Pd2AuIn [P4/mmm] was studied in r2SCAN, where its volume equals 16.6 Å³/atom.
Na₃ClBr₂ [P3̄m1, No. 164] was studied in PBEsol, where its volume equals 24.6 Å³/atom.
aluminum zirconium nitride (Al₂ZrN₂) [C2/m, No. 12] was studied in HSE06+D3(BJ), where its volume equals 11.1 Å³/atom.
Within MACE-MPA-0 (machine-learned potential), RbKS [Pnma] is found to have a volume of 33.2 Å³/atom.
Mo3Cu [Immm] was studied in r2SCAN, where its volume equals 14.8 Å³/atom.
Within LDA, zinc-blende Si₀.₅Ge₀.₅ ((110) in-plane biaxial strain of +2%) is found to have a volume of 21.8 Å³/atom.
CaP₂O₆ [C2/m, No. 12] was studied in optB86b-vdW, where its volume equals 13.2 Å³/atom. As measured, CaP2O6 (Cc) has a volume of 12.78 Å³/atom (273 K, diffraction).
BiYNa₂Te₂Se₂ [P2/m, No. 10] was studied in PBEsol, where its volume equals 28.8 Å³/atom.
ordered In₀.₅Ga₀.₂₅Al₀.₂₅N [Pm, No. 6] was studied in HSE06, where its volume equals 13.1 Å³/atom.
Within r2SCAN, Ru2Pt [P63/mmc] is found to have a volume of 14.1 Å³/atom.
delta-WC was studied in PET-MAD-S 1.6 (machine-learned potential), where its volume equals 10.5 Å³/atom. Measurements on WC (P-6m2) find a volume of 10.38 Å³/atom (diffraction).
Within r2SCAN, CsTaO3 [Pm-3m] is found to have a volume of 13.9 Å³/atom.
Within PET-OMat-S (machine-learned potential), Si₇C [I4̄2m, No. 121] (at 5 GPa) is found to have a volume of 16.6 Å³/atom.
TiNbMo4 [P-3m1] was studied in HSE06, where its volume equals 15.7 Å³/atom.
Within HSE06, La₂CF₂ [P3̄m1, No. 164] is found to have a volume of 18.1 Å³/atom.
Within r2SCAN, indium gallium aluminum nitride (In₂GaAl₃N₆) [P31m, No. 157] is found to have a volume of 12.2 Å³/atom.
Fr₆H₂Br₃Cl [Cm, No. 8] was studied in HSE06, where its volume equals 45.9 Å³/atom.
Al₆GaP₆As [R3m, No. 160] was studied in HSE06, where its volume equals 20.8 Å³/atom.
lanthanum niobium germanide (LaNbGe) [P4/nmm, No. 129] was studied in PBEsol, where its volume equals 22.6 Å³/atom.
Within AM05, Na2AlGaS4 [I-4] is found to have a volume of 22.9 Å³/atom.
NaLuSSe [R3̄m, No. 166] was studied in PBEsol, where its volume equals 23.1 Å³/atom.
Ba₃Br₂Cl₄ [Amm2, No. 38] was studied in r2SCAN, where its volume equals 31.7 Å³/atom.
Within GFN1-xTB (tight binding), zirconium sulfide (ZrS₂) [Pbca, No. 61] is found to have a volume of 20.2 Å³/atom.
Within PBEsol, tin lead silicide (Sn₂PbSi) [I4̄2d, No. 122] (uniaxial strain ε = +2% along [110]) is found to have a volume of 32.2 Å³/atom.